Within PET-OMAD-S (machine-learned potential), a (101)-oriented surface of YScAs (P4/nmm) (7.2 Å thick) is found to have a surface formation energy of 1.33 J/m2. Within optB88-vdW, Pb3Sn2SeTe4 (I4/mmm) is found to have a V/N of 34.5 Å^3/atom. Within GGA-PBEsol, a (11-20)-oriented surface of ordered ScTe0.5Se0.5 (P63/mmc) (5.8 Å thick) is found to have a surface formation energy of 0.95 J/m2. Within revTPSS, ordered Hf0.75Zr0.25O2 (I-42m) (remark: doubtful: it includes the strain energy of another functional's geometry) is found to have a formation enthalpy of -3.51 eV atom⁻¹. Iron substituting for cobalt (FeCo) (next to 8 Ga) in Co3ZnGa2 (P4/mmm) (substitution level 1/12) was studied in GGA-PBEsol, where its cell length a equals 2.837 angstrom, its lattice constant c equals 8.492 angstrom, its ⟨d⟩ from the doped site to its 8 NNs equals 2.459 angstrom and its relative change in volume per atom equals 0.075 %. Within mBEEF, a (110)-oriented surface of Y2CuGa (P4/mmm) (9.7 Å thick) (remark: doubtful: it includes the strain energy of another functional's geometry) is found to have a surface formation energy of 1.07 J/m2. The (110) surface of CuPtSb (F-43m) (8.6 Å film) was studied in AM05, where its workfunction equals 4.72 eV. Nickel substituting for palladium (NiPd) in PdAu2Zn5 (C2/m) (substitution level 1/4) was studied in HSE, where its substitution energy equals 1.14 eV. Within GGA-PBEsol, the (110) surface of Zn3S2Se (Cmc21) (11.3 Å film) is found to have a conduction band minimum below the vacuum level of 3.68 eV. Silicon substituting for aluminum (SiAl) in AgAlSnSe4 (Imma) (substitution level 1/4) was studied in HSE, where its substitution energy equals 2.21 eV. Within HSE, the (100) surface of TaAsO5 (P4/n) (13.3 Å film) is found to have a surface formation energy of 1.18 J/m2. Within r2SCAN+D3(BJ), a (100)-oriented surface of Sr2TiO3F2 (P4/nmm) (9.4 Å thick) is found to have a conduction band minimum below the vacuum level of 2.52 eV. Indium substituting for ruthenium (InRu) (14-fold site) in Ru2PtNiAl4 (P4mm) (substitution level 1/8) was studied in GGA-PBEsol, where its substitution energy equals 1.67 eV. Within r2SCAN+rVV10, a freestanding sheet of ScInS3 (Cmc21) (N = 2 layers) is found to have a theoretical Eg (direct) of 2.347 eV. Measurements on Ga0.4Al0.6N (alloy, wurtzite, P63mc) find a band gap of 4.72 eV (film, 295 K, optical transmission). ordered Ga0.4Al0.6N (C2/m) was studied in PBEsol+D3, where its theoretical widest gap in the density of states around EF equals 2.504 eV and its theoretical E_LUMO − E_HOMO equals 2.504 eV. Within HSE, silicon substituting for gallium (SiGa) (site 2 of 2) in ordered In0.5Ga0.5P0.75Sb0.25 (P1) (substitution level 1/8) is found to have a theoretical widest gap in the density of states around EF of 0.565 eV and a theoretical E_LUMO − E_HOMO of 0.000 eV. Within r²SCAN, iron substituting for molybdenum (Fe_Mo) in V3W3Mo (P-1) (substitution level 1/4) is found to have a cell length a of 5.108 angstrom, a unit-cell edge length b of 6.689 angstrom, a lattice constant c of 6.694 angstrom, a ⟨d⟩ from the doped site to its 8 NNs of 2.638 angstrom and a relative change in volume per atom of -1.249 %. Within r²SCAN, silver substituting for iron (AgFe) in B2 CoFe (substitution level 1/16) is found to have a substitution energy of 1.79 eV. Within HSE, rhodium substituting for ruthenium (RhRu) in NaSr3RuO6 (R-3c) (substitution level 1/4) (remark: not the ground state; doubtful) is found to have a theoretical widest gap in the density of states around EF of 1.353 eV. A (11-20)-oriented surface of Rb3K2AgSb2 (R-3m) (9.1 Å thick) was studied in HSE, where its theoretical Eg (direct) equals 0.447 eV. A (100)-oriented surface of YPd3Au4 (Immm) (7.9 Å thick) was studied in r²SCAN, where its average nearest-neighbour interatomic distance equals 2.805 angstrom, its film thickness measured between the outermost atomic centers equals 6.178 angstrom and its min. internuclear distance equals 2.759 angstrom. Ga3B5N4As4 (Cm) was studied in r²SCAN, where its cell length a equals 20.83 angstrom, its unit-cell edge length b equals 2.973 angstrom and its lattice constant c equals 6.549 angstrom. Within r²SCAN, a neutral molybdenum-site vacancy (VMo) (next to 6 Mo and 2 Ti) in TiMo8 (I4/mmm) (simulation box of 27 atoms) is found to have a mean radial shift ⟨Δr⟩ of the defect's first neighbours (negative if inward) of -0.029 angstrom and a max. displacement of host atoms of 0.084 angstrom. Within optB88-vdW, Cu4ZnCoPb2Se8 (Amm2) is found to have a magnetic moment of 0.09 μ_B/atom.